Within rev-vdW-DF2, LiBrF$_4$ (I-4) is found to have an electron band mass of 2.75 mₑ.
Experiment gives unstrained BN (3-layer polytype, R3m) an optical gap of 5.95 eV (8 K, micro-photoluminescence). rhombohedral boron nitride ((0001)-plane biaxial strain: +1%) was studied in r²SCAN+rVV10, where its calculated E$_g$ equals 4.55 eV.
When AgTlTe (Pnma) is measured, a = 8.775, b = 4.867, c = 7.763 Å (diffraction, on the paper's own axes). AgTlTe (Pnma) was studied in DFT-r2SCAN, where its lattice constant a equals 8.796 Å, its lattice parameter b equals 4.910 Å, its cell length c equals 7.917 Å, its calculated density equals 8.545 g/cm³, its average nearest-neighbor distance ⟨d$_{NN}$⟩ equals 2.998 Å and its minimum pair distance r$_{min}$ around Ag sites equals 2.812 Å.
aluminum nitride (P4$_2$/mnm) ((110)-plane biaxial strain: -1%) was studied in DFT-PBEsol, where its strain energy per atom equals 3.083 meV/atom and its mean in-plane stress σ$_∥$ (positive = tensile) equals -4.468 GPa.
Within DFT-HSE06, TiTaW2 (F-43m) is found to have an enthalpy of formation of 0.01 eV atom⁻¹.
B19 WIr (Pmma) (-2.25% biaxial strain in the (010) plane, other dimensions held) was studied in r²SCAN+rVV10, where its density of states N(E) averaged over approximately E$_F$ ± 0.2 eV equals 0.555 states/eV per atom, its mean Fermi velocity ⟨v$_F$⟩ equals 6.280 10⁵ m/s, its strain energy per atom equals 45.83 meV/atom and its mean in-plane stress σ$_∥$ (positive = tensile) equals -23.00 GPa.
Ba$_2$SrHf$_3$O$_9$ (P-3m1) was studied in MACE-MPA-0 (machine-learned potential) (remark: without LO-TO splitting), where its highest optical phonon frequency at Γ equals 770 cm⁻¹.
Within DFT-HSE06, BaPtSn$_3$ (I4mm) is found to have a min. optical phonon freq. at Γ (imag. as negative) of 64.51 cm⁻¹.